Calculated properties

| Formula | Symmetry | System | Theory | Remark | Result | lab value |
|---|---|---|---|---|---|---|
| Ti₃NbCN₃ | P4mm, #99 | - | PET-MAD-S 1.6 (machine-learned potential) | - | elastic constant C44 118.7 GPa; Poisson's ratio (Hill average) 0.269; longitudinal speed of sound in a polycrystal 8.854 km/s; transverse speed of sound in a polycrystal 4.974 km/s; elastic Debye temperature 763.4 K | - |
| TiNiSi | P4/nmm | - | MACE-MPA-0 (machine-learned potential) | - | shear modulus (Hill average) 73.47 GPa; Young's modulus (Hill average) 191.3 GPa; elastic constant C11 204.8 GPa; elastic constant C12 120.2 GPa; elastic constant C13 135.4 GPa; elastic constant C33 280.1 GPa | - |
| YTiB4 | Immm | - | mBEEF | - | formation energy -0.69 eV per atom | - |
| ordered SrMgZnSi₁.₅Ge₀.₅ | C2, #5 | - | PET-MAD-S 1.6 (machine-learned potential) | without LO-TO splitting | highest zone-center phonon 369 cm⁻¹ | - |
| HfAuAl | P-6m2 | - | MACE-MPA-0 (machine-learned potential) | without LO-TO splitting | highest zone-center phonon 327 cm⁻¹ | - |
| Tl3Cd2Cl7 | I4/mmm | - | SevenNet-0 (machine-learned potential) | - | formation energy -1.12 eV per atom | - |
| Ca3VO4 | P2/c | - | HSE06 | - | computed band gap 3.29 eV | - |
| ZrNbRe₂ | P4/mmm, #123 | +3.38% [100]/[001] shear strain | optB88-vdW | - | density of states within about 0.2 eV of the Fermi level 0.623 states/eV per atom; mean Fermi velocity 5.205 10⁵ m/s | - |
| Sr4Sb2O | I4mm | - | SG4 | - | volume 30.0 Å³ per atom | - |
| Ni₅SiAs | P4/mmm, #123 | +1% [001] uniaxial strain, lateral dimensions fixed | HSE03 | - | computed band gap 0.00 eV | - |
| HfAg₂Au | I4/mmm, #139 | - | PBEsol+SOC | - | density of states within about 0.2 eV of the Fermi level 0.529 states/eV per atom | - |
| Co₂SbAsS₂ | P2₁, #4 | uniaxial strain ε = +3% along [001] | HSE06 | - | computed band gap 1.45 eV | - |
| tricopper germanide | Pm3̄m, #221 | - | SCAN+rVV10 | - | formation energy -0.03 eV per atom | - |
| CaAg₄P₂ | R3̄m, #166 | - | HSE06 | - | density of states within about 0.2 eV of the Fermi level 0.032 states/eV per atom | - |
| GaAl2BAs4 | R3m | - | PBEsol+D3(BJ) | - | computed smallest direct gap 0.240 eV | - |
| SrCO3 | R3m | -1.5% uniaxial strain along [0001] | HSE06 | - | volume 13.0 Å³ per atom | unstrained SrCO3 (Pnma): volume 12.76 Å³/atom (diffraction) |
| LaLu₃Te₄F₄ | Imm2, #44 | - | r2SCAN | - | volume 21.3 Å³ per atom | - |
| Cs5AgCl4 | I4/mmm | +1.6% uniaxial strain along [001] | PBEsol+D3(BJ) | - | volume 40.6 Å³ per atom | - |
| Zn3SSeTe | Imm2 | - | mTASK | - | hole mass (harmonic mean over directions) 0.345 m_e | - |
| Al₂AsSbO₈ | Cmmm, #65 | - | MN12-SX | - | computed band gap 4.30 eV | - |
| Hf₄CN₃ | P3̄m1, #164 | - | PET-OMat-S (machine-learned potential) | - | shear modulus (Hill average) 143.3 GPa; Young's modulus (Hill average) 356.1 GPa; elastic constant C11 449.5 GPa; elastic constant C12 143.4 GPa; elastic constant C13 93.73 GPa; elastic constant C33 515.2 GPa | - |
| CoFeSb | P4/nmm, #129 | - | r2SCAN | without LO-TO splitting | highest zone-center phonon 257 cm⁻¹ | - |
| Cd₅ZnSTe₅ | P3m1, #156 | - | TM | - | hole mass (harmonic mean over directions) 0.234 m_e | - |
| NaAgSe | F4̄3m, #216 | - | PET-OMat-S (machine-learned potential) | - | shear modulus (Hill average) 15.00 GPa; Young's modulus (Hill average) 39.59 GPa; elastic constant C11 55.30 GPa; elastic constant C12 27.19 GPa; elastic constant C44 15.67 GPa; Poisson's ratio (Hill average) 0.320 | - |